Simulation summary

Formula, Symmetry, System, expt., Functional, Remark, Result
tetragonal LiBa₂, I4/mcm, -, -, GGA-PBEsol, -, "C33 13.35 GPa; C44 6.13 GPa; direction-averaged Drude plasma frequency 2.241 eV; intraband plasma frequency ω_p (E ∥ ab) 2.291 eV; Drude plasma energy ħω_p along the c axis 2.137 eV; product of resistivity and electron mean free path, averaged over directions 25.54 10⁻¹⁶ Ω m²"
monoclinic BiHgBa₂Sb, P2₁/m, -, -, PET-OMAD-S (machine-learned potential), -, bulk modulus B 29 GPa
TiAl2, Cmcm, on the lattice of MoAl2, -, r²SCAN, -, electron-phonon coupling constant λ 0.297; electronic mean free path ℓ at 300 K 7.422 nm
cubic PbMo₃, Pm3̄n, -, -, PET-OMat-S (machine-learned potential), without LO-TO splitting, highest Γ-point phonon frequency 208 cm-1
CGeSi6, Amm2, -, -, GGA-PBEsol, -, computed band gap 0.00 eV
tetragonal Ag₂ZnSc, P4mm, -, -, SevenNet-0 (machine-learned potential), -, E_form -0.22 eV atom⁻¹
HfPd2Cu, I4/mmm, -, -, HISS+SOC, -, electronic DOS in a window of about ±0.2 eV centered on the Fermi energy 0.308 states/eV per atom; average v_F 6.613 10⁵ m/s
cubic ordered Mg₀.₇₅Zn₀.₂₅O, Pm3̄m, -, -, GGA-PBEsol, -, E_form -2.47 eV atom⁻¹
Li2CuPS4, I-4, -, -, PET-OMAD-S+D3(BJ) (machine-learned potential), -, bulk modulus B 53 GPa
orthorhombic Al₃ZnTi₂, Cmmm, -, -, GGA-PBEsol, without LO-TO splitting, highest Γ-point phonon frequency 341 cm-1
trigonal PtSi₄C₄Sn, P3m1, "biaxial ε_∥ = +0.5%, (112̄0) plane", -, r²SCAN, without LO-TO splitting, highest Γ-point phonon frequency 904 cm-1
cubic TlZnF₃, Pm3̄m, -, -, r²SCAN, -, average electronic part of the relative permittivity 3.286; mean long-wavelength refractive index 1.813; optical birefringence (extraordinary minus ordinary) 0.000
cubic WO₂, Fm3̄m, under 5 GPa pressure, WO2 (P21/c) at ambient pressure: volume = 11.09 Å³/atom (diffraction), mBEEF, -, volume 9.6 Å³ per atom
In3TiAl2Sb6, Pmm2, -, -, SevenNet-0 (machine-learned potential), -, volume 33.5 Å³ per atom
TiV, P21/m, -, -, HSE, -, computed band gap 0.00 eV
monoclinic Ni₂CuPt₃Nb₆, C2/m, under 20 GPa pressure, -, DFT-LDA, -, electronic DOS in a window of about ±0.4 eV centered on the Fermi energy 0.624 states/eV per atom
rhombohedral In₂LaCsI₆, R3, -, -, r²SCAN, -, minimum optical phonon frequency ω_min at the Γ point (imaginary modes negative) 19.59 cm-1; average electronic part of the relative permittivity 4.039; mean long-wavelength refractive index 2.010
rhombohedral BiAsSe₃, R3m, under 3 GPa pressure, -, rVV10, -, volume 25.4 Å³ per atom
orthorhombic SeOF₂, Pca2₁, under 4 GPa pressure, -, rVV10, without LO-TO splitting, highest Γ-point phonon frequency 848 cm-1
tetragonal IrGe, P4/nmm, -, IrGe (Pnma): formation enthalpy = -66.21 kJ/mol (direct synthesis calorimetry), MACE-MPA-0 (machine-learned potential), -, E_form -0.11 eV atom⁻¹
cubic PtPd₃Ti₄Ge₄, P4̄3m, -, -, HSE, -, computed band gap 0.96 eV
CeCuAl3, Fmm2, -, -, r²SCAN, doubtful, volume 19.0 Å³ per atom
monoclinic ordered Rb₀.₅K₁.₅TlI₃, C2, -, -, GGA-PBEsol, -, volume 43.1 Å³ per atom
monoclinic TlLi₅O₄, P2/m, -, TlLi5O4 (P42/nmc): volume = 10.34 Å³/atom (diffraction), HSE, -, volume 9.6 Å³ per atom
MgZnO2, Cmmm, +1.5% biaxial strain in the (001) plane, -, MS1, -, strain energy E_s 2.805 meV/atom; mean in-plane normal stress in the tension-positive convention 2.276 GPa
CsK2CeCl6, R3, -, -, PBE0, -, volume 38.0 Å³ per atom
tetragonal Si, P4₃2₁2, -, "Si (Fd-3m): volume = 20.02 Å³/atom (298 K, diffraction)", PET-OMat-S (machine-learned potential), -, volume 18.4 Å³ per atom
CdIn2SiO6, R3, on the lattice of ZnIn2SiO6, -, r²SCAN, -, minimum optical phonon frequency ω_min at the Γ point (imaginary modes negative) 123.1 cm-1; average electronic part of the relative permittivity 4.034; mean long-wavelength refractive index 2.008; optical birefringence (extraordinary minus ordinary) -0.064
BaCa2Ag, P4/mmm, -, -, HISS+SOC, -, volume 40.3 Å³ per atom
trigonal LuBaO₆Br, P312, -, -, DFT-LDA, doubtful, average electronic part of the relative permittivity 4.062; mean long-wavelength refractive index 2.015
monoclinic In₂YTe₂S₂, Cm, -, -, GGA-PBEsol, -, E_form -0.81 eV atom⁻¹
orthorhombic ordered KAuSe₀.₅Te₀.₂₅S₀.₂₅, Imm2, -, -, HISS, -, volume 31.7 Å³ per atom